compound, symmetry, system, theory, remark, result, experiment
Sc2Se3 (scandium sesquiselenide), R-3, -, PBEsol, -, conduction-band effective mass 0.95 m_0, -
Zr2AgAl3, R-3m, -, r2SCAN, -, D_calc 5.758 g/cc; average nearest-neighbor distance 2.802 Å; lattice parameter a 5.370 Å; c 12.87 Å; average Ag-site bond length (6 nearest neighbors) 2.646 Å, -
SiSSe, C2/m, pressurized to 1 GPa, HSE06+D3, -, theoretical band gap Eg 3.16 eV, -
NbRh2Al3, P4/mmm, -1% (001) biaxial strain, PET-OMat-S (machine-learned potential), without LO-TO splitting, ω_max(Γ) 377 cm-1, -
AgGaSSe, I212121, on the lattice of AgInSSe, evGW0@PBEsol, -, theoretical band gap Eg 1.19 eV, "AgGaSSe (alloy, I-42d): band gap 2.33 eV (nanostructure, UV-vis absorption edge extrapolation)"
W3Fe, R-3m, -, revTPSS, -, average DOS within approximately ±0.4 eV of the Fermi level 0.634 states/eV per atom; max. atomic spin moment ms 2.067 μB, -
CeY3Ag2, P4/mmm, -, PBEsol, -, volume 24.7 Å³/atom, -
TiTaNbC3, P4mm, -, r2SCAN, -, ΔEf -0.85 eV per atom, -
NbZn, P2_1/m, with the lattice vectors of MoZn, PBEsol, -, average DOS within approximately ±0.2 eV of the Fermi level 0.622 states/eV per atom; orientationally averaged unscreened plasma frequency 4.884 eV; ρ × λ (directional average) 10.42 10⁻¹⁶ Ω m², -
Cd3SSe2, Cm, -, Stillinger-Weber (force field), -, highest zone-center phonon frequency of the computed cell 360.2 cm-1, -
In5GaP4Bi2, P3m1, -, HSE06, -, average DOS within approximately ±0.4 eV of the Fermi level 0.091 states/eV per atom, -
zinc-blende lithium fluoride, -, -, rSCAN, -, volume 10.0 Å³/atom, LiF (Fm-3m): volume 8.17 Å³/atom (diffraction)
MgCd2Zn3Se6, P3m1, -, MACE-MPA-0 (machine-learned potential), -, minimum optical phonon frequency ω_min at the Γ point (imaginary modes negative) 23.53 cm-1, -
Rb2In2PbSn, P4mm, -, r2SCAN, -, ΔEf -0.31 eV per atom, -
BaAl2Se2Te2, Cccm, +2% uniaxial strain along [100], HSE06, -, theoretical min. direct gap 3.362 eV, -
LaAgAlSi2, I4mm, -, PET-OMat-S (machine-learned potential), -, ΔEf -0.35 eV per atom, -